DFT results

## C4H4Cl2 (space group P-1), P = 1.5 GPa
HSE06+D3 results
volume: 12.2 Å³/atom

## Ta5Al (space group C2/m), P = 9 GPa
BEEF-vdW results
volume: 17.2 Å³/atom

## TiMnIrRu (space group F-43m)
PET-OMat-S (machine-learned potential) results
volume: 14.3 Å³/atom

## CaCoGe (space group P4/nmm)
DFT (PBEsol) results
volume: 18.3 Å³/atom

## LuCrO4 (space group I4_1/amd), opposite spins on successive (001) layers
DFT (PBEsol) results
volume: 12.5 Å³/atom
measured: LuCrO4 (I41/amd): volume = 12.76 Å³/atom (diffraction)

## KVCl6 (space group F-43m), -2% uniaxial strain along [111]
SevenNet-0 (machine-learned potential) results
volume: 30.6 Å³/atom

## In4NP2As (space group Pm), under biaxial strain of -1% in the (100) plane
SG4 results
volume: 22.7 Å³/atom

## PtCo2Pd (space group P3m1)
DFT (PBEsol) results
volume: 12.9 Å³/atom

## ordered Cd0.4Hg0.6S0.8Se0.2 (space group Imm2)
r2SCAN meta-GGA results
volume: 26.5 Å³/atom

## NbZrW2C4 (space group P2/m)
MACE-MPA-0 (machine-learned potential) results
volume: 11.2 Å³/atom

## uranium borocarbide (UBC) (space group Cmcm), under biaxial strain of +2.4% in the (001) plane
HSE06 hybrid DFT results
volume: 11.8 Å³/atom

## MgPb3Sn2Se6 (space group P3m1)
r2SCAN meta-GGA results
volume: 27.3 Å³/atom